Calculated properties

CaRh2P2 [I4/mmm] (on the lattice of BaRh2P2) was studied in DFT-PBE, where its average DOS within approximately ±0.2 eV of the Fermi level equals 0.700 states/eV per atom.
rocksalt NbC was studied in DFT-PBEsol, where its average DOS within approximately ±0.4 eV of the Fermi level equals 0.360 states/eV per atom, its direction-averaged Drude plasma frequency equals 7.574 eV and its (ρλ)_avg over directions equals 7.095 10⁻¹⁶ Ω m².
ZnMg3O4 [Pm-3m] (-3% biaxial strain in the (001) plane, other dimensions held) was studied in DFT-PBE, where its E_strained − E_unstrained equals 23.01 meV per atom and its average in-plane stress (σ_xx + σ_yy)/2 (tensile > 0) equals -13.33 GPa.
Within DFT-r2SCAN, Ag2BaAs2 [I4/mmm] (on the lattice of BaPd2As2) is found to have a ρ × λ parallel to the c axis of 30.68 10⁻¹⁶ Ω m².
OsO2 [P42/mnm] was studied in DFT-PBEsol, where its electron-phonon resistivity at 300 K equals 31 μΩ-cm. In experiments on OsO2 (P42/mnm), the resistivity is 22.4 μΩ cm (single crystal, 295 K).
rock-salt SrS [Fm-3m] was studied in DFT (LDA) (remark: without LO-TO splitting), where its ω_max(Γ) equals 194 cm-1. In the lab, it shows a zone-centre TO phonon of 194 cm⁻¹ (NaCl type).
Within DFT-PBEsol, wurtzite SiC (+0.8% biaxial strain in the (0001) plane) is found to have a softest optical mode frequency at q = 0 (negative if unstable) of 253.7 cm-1, a Tr(κ_L)/3 at 300 K of 425.1 W m⁻¹ K⁻¹, a lattice thermal conductivity perpendicular to the c axis at 300 K of 441.7 W m⁻¹ K⁻¹, a lattice thermal conductivity parallel to c (300 K) of 391.8 W m⁻¹ K⁻¹ and an isotopically pure lattice thermal conductivity κ_pure at 300 K, averaged over x, y and z of 477.3 W m⁻¹ K⁻¹. In the lab, unstrained SiC (4H, P63mc) shows a thermal conductivity of 4.9 W/(cm K), or 490 W/(m K) (298 K, high purity). In the lab, unstrained SiC (6H, P63mc) shows a thermal conductivity of 273 W/(m K) (single crystal, along c, 300 K, semi-insulating). In the lab, unstrained SiC (α, P63mc) shows a thermal conductivity of 490 W/(m K) (in the basal plane).
Within DFT-PBEsol, RuIrNiAl3 [P4mm] is found to have a volume per atom of 13 Å³/atom.